Computed values

| Formula | Symmetry | System | experimental value | Functional | Remark | Calculated band gap [eV] |
|---|---|---|---|---|---|---|
| PtMgSrGe2 | No. 119 | (001) biaxial strain, ε∥ = +2.25%, ε⊥ = 0 | - | HSE12 | - | 0.00 |
| La3AsPSe | C2/c | - | - | HSE06 | - | 0.00 |
| CuZn2GaTe4 | I-42m | on the lattice of CuCd2GaTe4 | - | r2SCAN | - | 0.65 |
| Co3Cr | No. 221 | using the CrPd3 cell parameters | - | HSE06 | - | 0.00 |
| ordered Sn0.5Ge0.25Si0.25 | No. 25 | -2.25% uniaxial strain parallel to [010] | - | HSE06 | - | 0.00 |
| IrKS2 | No. 160 | uniaxially strained by +3% along [0001], zero transverse strain | - | HSE06 | - | 2.26 |
| Sn2BaS3 | No. 15 | - | - | DD-RSH-CAM | - | 2.44 |
| LaAl | P63/mmc | - | LaAl (Cmcm): band gap = 0 eV (a metal, no gap) | HSE06 | - | 0.00 |
| ordered Al0.25In0.75P | No. 215 | uniaxially strained by -3% along [111], zero transverse strain | Al0.25In0.75P (alloy, P63mc): band gap = 2.05 eV (nanostructure, 300 K, cathodoluminescence) | PBE0 | - | 2.76 |
| ordered MgHfAs1.5P0.5 | No. 6 | - | - | HSE06 | - | 0.00 |
| Co2Sc3Mg | No. 123 | - | - | HISS | - | 0.00 |
| BiMgIn | No. 216 | under 3 GPa | - | HSE03 | - | 0.00 |
| TiNiB | Cmcm | - | - | HSE06 | - | 0.00 |
| Hf3TiN4 | P4/mmm | - | - | HSE06 | - | 0.00 |
| LaAl2Si2 | P-3m1 | +1% biaxial strain in the (0001) plane | - | HSE06 | - | 0.00 |
| Al4Au5Hf | No. 123 | - | - | HISS | - | 0.00 |
| Re4Nb | No. 139 | - | - | HSE06 | - | 0.00 |
| RhZr2Mg | No. 99 | +1.5% uniaxial strain parallel to [110] | - | LAK | - | 0.00 |
| Ga3In3P4As2 | No. 156 | - | - | LDA | doubtful: the gap is so narrow that the bands may be crossed or inverted | 0.05 |
| AuCa2P | No. 225 | - | - | HSE06 | - | 0.65 |
| Pb2SnS2Te | P3m1 | - | - | HSEsol | - | 0.55 |
| FeSc3O | No. 221 | -1% (111) biaxial strain | - | PBEsol+DMFT | - | 0.00 |
| PdPtRhSc | No. 47 | - | - | HSEsol+SOC | - | 0.00 |
| NbTa2AsSb2 | No. 38 | - | - | PBEsol+DMFT | - | 0.00 |